{"compound": "ScCoB4", "space_group": "Pbam, No. 55", "method": "r²SCAN", "cell volume per atom [Å3/atom]": 8.6}
{"compound": "MgMnScO4", "space_group": "P2/m, No. 10", "method": "r2SCAN+U", "calculated min. direct gap [eV]": 2.16}
{"compound": "NaBaAlWO6", "space_group": "P63mc, No. 186", "method": "r²SCAN", "cell volume per atom [Å3/atom]": 12.7}
{"compound": "Mn2Co3Al", "space_group": "Cmmm", "method": "r²SCAN", "ρ [g/cc]": 7.32, "signed distance to the hull of all other phases (positive above) [meV atom⁻¹]": 70, "crystal binding energy relative to isolated atoms [eV per atom]": 4.27, "DOS at the Fermi level [per eV per atom]": 0.49}
{"compound": "BiNbO4", "space_group": "P32", "method": "r²SCAN", "cell volume per atom [Å3/atom]": 19.7, "lab value": "BiNbO4 (P-1): volume 13.55 Å³/atom (diffraction)"}
{"compound": "Sc3Zr3Si2P4S24Cl", "space_group": "P1, No. 1", "method": "r²SCAN", "calculated band-gap energy [eV]": 1.92}
{"compound": "Sr2LaGaS5", "space_group": "Ccce, No. 68", "method": "r²SCAN", "calculated band-gap energy [eV]": 2.35}
{"compound": "IrTa2O7", "space_group": "P4/mbm, No. 127", "method": "r2SCAN+rVV10", "formation enthalpy [eV per atom]": -2.25}
{"compound": "defect chalcopyrite ZnGa2Te4", "method": "r2SCAN+rVV10", "cell volume per atom [Å3/atom]": 30.1}
{"compound": "CuIrO2", "space_group": "P-1, No. 2", "method": "r²SCAN", "formation enthalpy [eV per atom]": -0.66}
{"compound": "Rb2MgBr4", "space_group": "I4/mmm, No. 139", "method": "HSE06", "calculated band-gap energy [eV]": 5.04}
{"compound": "monoclinic Co3Se4(40-1)", "method": "r²SCAN", "γ_surf [J/m²]": 0.57}
{"compound": "Sn3O5", "space_group": "Pbca, No. 61", "method": "r2SCAN+rVV10", "ρ [g/cc]": 6.53, "signed distance to the hull of all other phases (positive above) [meV atom⁻¹]": 11, "crystal binding energy relative to isolated atoms [eV per atom]": 4.90}
{"compound": "InGe3N5", "space_group": "Pca21, No. 29", "method": "r²SCAN", "formation enthalpy [eV per atom]": -0.09}
{"compound": "Al2RhSe4Br", "space_group": "P21/c, No. 14", "system": "non-spin-polarized", "method": "r2SCAN+rVV10", "formation enthalpy [eV per atom]": -0.79}
{"compound": "Gd3In5O12", "space_group": "P-3m1, No. 164", "method": "r²SCAN", "shear modulus G [GPa]": 50, "Young's modulus [GPa]": 136}
{"compound": "PAt3O4", "space_group": "R3, No. 146", "method": "r2SCAN+rVV10", "cell volume per atom [Å3/atom]": 35.8}
{"compound": "Zr3O", "space_group": "R-3c, No. 167", "method": "r²SCAN", "total magnetic moment per atom [Bohr magnetons per atom]": 0.00}
{"compound": "MgAl2S4", "space_group": "Pc, No. 7", "method": "r2SCANh", "calculated min. direct gap [eV]": 5.07, "ρ [g/cc]": 2.20, "signed distance to the hull of all other phases (positive above) [meV atom⁻¹]": 7, "lab value": "MgAl2S4 (Pnma): band gap 4.14 eV (single crystal, 300 K, optical energy gap)"}
{"compound": "Tl2Cu4Co2S5", "space_group": "I4/mmm, No. 139", "method": "r²SCAN", "calculated band-gap energy [eV]": 0.00}
{"compound": "Mo5Si3C Nowotny phase", "method": "r²SCAN", "total magnetic moment per atom [Bohr magnetons per atom]": 0.00}
{"compound": "NiAlAsSe", "space_group": "P4/nmm", "method": "r2SCAN+rVV10", "total magnetic moment per atom [Bohr magnetons per atom]": 0.00}
{"compound": "SrCuN", "space_group": "P42/mmc", "method": "r²SCAN", "formation enthalpy [eV per atom]": -0.53}
{"compound": "Na3Co4Sn13", "space_group": "Pm-3n", "method": "r²SCAN", "cell volume per atom [Å3/atom]": 21.9}
{"compound": "Ag2AlBO4", "space_group": "P-1, No. 2", "method": "the learned potential PET-MAD, at its own relaxed structure and not DFT's", "MLIP-relaxed volume [Å3/atom]": 11.08, "ML-potential energy of formation for structures optimised with the same potential [eV per atom]": -1.816, "ML-potential decomposition energy (negative if stable, all structures relaxed with the same potential) [meV atom⁻¹]": 120}
{"compound": "Mn2Pd2GaGe", "space_group": "P-3m1, No. 164", "method": "r²SCAN", "total magnetic moment per atom [Bohr magnetons per atom]": 1.31}
{"compound": "K3Mg4Ga4(NO)F24·H2O(101)", "space_group": "P1, No. 1", "method": "r²SCAN", "γ_surf [J/m²]": 0.46}
{"compound": "Li2Mn2F7", "space_group": "P-1, No. 2", "method": "r2SCAN+U", "formation enthalpy [eV per atom]": -2.94}
{"compound": "YSc(BO3)2", "space_group": "R-3", "method": "r²SCAN", "cell volume per atom [Å3/atom]": 10.9}
{"compound": "Fe4NiPt2", "space_group": "I4/mmm", "method": "r²SCAN", "total magnetic moment per atom [Bohr magnetons per atom]": 1.95}
{"compound": "CaMnSn", "space_group": "P-62m, No. 189", "method": "r²SCAN", "largest atom-resolved magnetic moment [μ_B]": 4.32, "magnetization [T]": 0.00, "absolute value of the spin polarization at EF [%]": 0.00, "FM stabilisation energy against the most favourable competing order [meV per magnetic atom]": -115}
{"compound": "Ga2Ge7", "space_group": "P-3m1", "method": "r²SCAN", "cell volume per atom [Å3/atom]": 22.1}